In the lab, Ni (Fm-3m) shows a bulk modulus of 186 GPa (300 K). We ran LDA on nickel and found that its bulk elastic modulus is 260 GPa.

Measurements on NaBiS2 (alloy, Fm-3m) find a band gap of 1.4 eV (nanostructure, optical absorption). When sodium bismuth sulfide (R3̄m, rhombohedral) (at 3 GPa) is calculated with PBE0, the calculated direct gap E_g,dir is 2.864 eV.

We ran PBE on CoNi3B2 (Fmm2) (+0.75% biaxial strain in the (001) plane) and found that its mean density of states in a window of roughly ±0.2 eV centred on E_F is 0.717 states/eV per atom, its spin polarisation near the Fermi level is -15.74 %, its largest single-site spin moment (m_max) is 0.744 Bohr magnetons, its ΔE vs. the undeformed cell is 1.264 meV per atom and its average in-plane stress (tensile positive) is 3.254 GPa.

We ran PET-MAD-S 1.6 (machine-learned potential) on silver sulfide (Pn3̄m, cubic) (remark: without LO-TO splitting) and found that its highest Γ-point phonon frequency is 351 cm^-1.